Compound; Space group; System; Theory; Remark; Result; lab value
Cs4SSe; R-3m; neutral S vacancy, 24-atom cell; HISS; doubtful; calculated gap between filled and empty levels 0.856 eV; -
GaSBr; No. 31; nanosheet, number of layers: 1; rVV10; -; ionization energy 6.73 eV; -
intermetallic YRu4Sn6; No. 121; (001) surface plane, 14.7 Å thick film; BEEF-vdW; doubtful: it includes the strain energy of another functional's geometry; surface energy 1.36 J/m²; -
indium gallium arsenide (InGaAs2); No. 38; -; r2SCAN; -; density of states within about 0.4 eV of the Fermi level 0.326 states/eV per atom; -
Mg2SeI2; -; Te substituting for Se in a sheet, 1 in 7; PBEsol; -; electron affinity 3.59 eV; -
cubic Sc2O3; No. 206; -; HISS; -; "calculated widest gap near the Fermi level 6.642 eV; calculated gap between filled and empty levels 6.642 eV"; band gap 6.0 eV (cubic)
intermetallic ScPdAu4; No. 12; (010) surface plane, 4.3 Å thick film; PBEsol; -; work function 5.05 eV; -
intermetallic RhPd4Pt4; No. 8; -; v2-sregTM; -; density of states within about 0.4 eV of the Fermi level 1.643 states/eV per atom; -
indium gallium aluminum arsenide (In3Ga2AlAs6); No. 1; P substituting for As (site 1 of 3), 1 out of 18; RS-DDH; -; "calculated widest gap near the Fermi level 0.781 eV; calculated gap between filled and empty levels 0.781 eV"; -
intermetallic MnAl2; No. 70; -; HSE12; -; "density of states within about 0.4 eV of the Fermi level 0.403 states/eV per atom; spin polarisation near the Fermi level -34.75 %; largest spin moment on one atom 3.640 μB"; -
cesium potassium sulfide (Cs3KS2); No. 115; O substituting for S, 1 out of 8; HSE06; -; "lattice constant c 7.962 Å; mean distance from the doped site to its 8 nearest neighbours 3.387 Å; change in volume per atom -2.288 %"; -
zirconium cobalt nickel silicide (Zr4CoNi3Si4); No. 6; -; r2SCAN; -; volume 14.8 Å³ per atom; -
uranium oxide (UO3); No. 19; H substituting for O (site 1 of 3), 1 out of 24; LDA+U; doubtful; calculated widest gap near the Fermi level 1.758 eV; undoped UO3 (Pm-3m): band gap 2.17 eV (experimental value quoted from Idriss)
AgSnBi; I4mm; -; HSE06; doubtful: it includes the strain energy of another functional's geometry; formation energy 0.10 eV per atom; -
SrLaIr; P3m1; neutral La interstitial, 27-atom cell, from the pure elements; HSE06; doubtful: it includes the strain energy of another functional's geometry; formation energy 0.84 eV; -
intermetallic TiMo5Ir2; No. 115; neutral Ir vacancy, 32-atom supercell, referenced to the pure elements; r2SCAN; -; formation energy 4.06 eV; -